compound  symmetry  case  theory  remark  result  experiment
AgCu intermetallic  P4/mmm, tetragonal  [110] axis strained uniaxially by -0.75%  EAM (force field)  -  V/N 14.6 Å3/atom  -
Ir2Ga2Ge  P-3m1  -  MACE-MPA-0 (machine-learned potential)  doubtful: it relaxed to a cell whose proportions differ from the given one's by over 8%  lowest optical phonon frequency at Γ (imaginary shown as negative) 98.35 cm^-1  -
RuPtRhAl  F-43m  -  HSE06 hybrid DFT  -  formation enthalpy -0.32 eV per atom  -
Cr3Co intermetallic  Pm-3n, cubic  [001] axis strained uniaxially by -0.8%  r2SCAN meta-GGA  -  magnetic moment per atom 0.69 μB/atom  -
BaCa2Zn2Ga2 intermetallic  R-3m, rhombohedral  -  PET-OMat-S (machine-learned potential)  -  lowest optical phonon frequency at Γ (imaginary shown as negative) 51.69 cm^-1  -
ordered Ga0.5In0.5N  P-3m1, trigonal  -  HSE06+D3  -  theoretical Eg^dir 1.934 eV  Ga0.5In0.5N (alloy, wurtzite, P63mc): band gap = 1.75 eV (film, 295 K, optical absorption)
La5CSe4  I4, tetragonal  -  mBEEF  -  electronic density of states near the Fermi level (within about 0.2 eV) 0.526 states/eV per atom  -
titanium platinum nickel germanide (Ti5Pt3Ni2Ge5)  C2, monoclinic  -  r2SCAN meta-GGA  -  theoretical Eg^dir 0.958 eV  -
manganese oxide (MnO)  Cm, monoclinic  at a pressure of 8 GPa  r2SCAN meta-GGA  -  unit-cell parameter a 5.378 Å; b-axis length 3.368 Å; cell length c 8.269 Å; ρ 4.880 g/cm3; avg. NN distance rNN 1.988 Å; d_min(O–first shell) 1.985 Å  MnO (Fm-3m) at ambient pressure: density = 5.45 g/cm³ (298 K)
ordered Hf1.5Zr0.5N2O  Amm2, orthorhombic  -  vdW-DF2  -  theoretical Eg^dir 2.221 eV  -
RbLiSiF6  P312  -  evGW@r²SCAN  -  theoretical bandgap energy 12.80 eV  -
Sc6TeSe4  C2/m, monoclinic  same cell size and shape as Sc6TeS4  HSE06 hybrid DFT  -  electronic density of states near the Fermi level (within about 0.4 eV) 0.396 states/eV per atom  -
ordered Cs0.5K0.5CaBi  P4mm, tetragonal  -  LDA+SOC  -  C33 30.54 GPa; C44 4.40 GPa; νH 0.317; aggregate compressional wave velocity VP 2.545 km s⁻¹; isotropic aggregate VS 1.319 km s⁻¹; Debye temperature from elastic constants 128.8 K  -
barium silver copper antimonide (BaAgCuSb2)  P4/nmm, tetragonal  -  DFT (PBEsol)  -  lowest optical phonon frequency at Γ (imaginary shown as negative) 33.04 cm^-1  -
copper cobalt lead selenide (Cu2CoPbSe4)  I-42m, tetragonal  -  DFT (PBEsol)  -  magnetic moment per atom 0.26 μB/atom  -
TiTa2NiAl8  Fmmm  Fmmm order with 100% unlike pairs  PET-OMat-S (machine-learned potential)  -  V/N 15.6 Å3/atom  -